Calculated properties

| formula | symmetry | system | method | remark | result | lab value |
|---|---|---|---|---|---|---|
| ordered Hf0.5Zr0.5GeO4 | No. 119 | -3% biaxial strain in the (001) plane | GGA-PBEsol | - | average volume per atom 11.2 Å³/atom | - |
| L12 yttrium trialuminide | - | - | DFT-LDA | doubtful | Fermi-surface average of v_F 7.584 10⁵ m/s | - |
| LiBS2 (lithium metathioborate) | No. 156 | - | GW (G0W0@PBE) | - | computed direct gap E_g,dir 2.517 eV | - |
| TaW | No. 65 | -1.5% uniaxial strain along [001] | EAM (force field) | - | average volume per atom 16.7 Å³/atom | - |
| Ni3S2 (trinickel disulphide) | No. 155 | +3.6% biaxial strain in the (11-20) plane | PET-MAD-S 1.6 (machine-learned potential) | - | average volume per atom 13.6 Å³/atom | unstrained Ni3S2 (R32): volume 13.60 Å³/atom (diffraction) |
| Mg2AsCl | No. 160 | - | PBE+D3(BJ) | - | heat of formation -0.81 eV atom⁻¹ | - |
| wurtzite indium monoantimonide | - | - | r²SCAN | - | min. optical phonon freq. at Γ (imag. as negative) 30.43 cm-1 | - |
| Mo3Ni3C | Fd-3m | - | GGA-PBE | - | lattice parameter along the a axis 11.04 Å | - |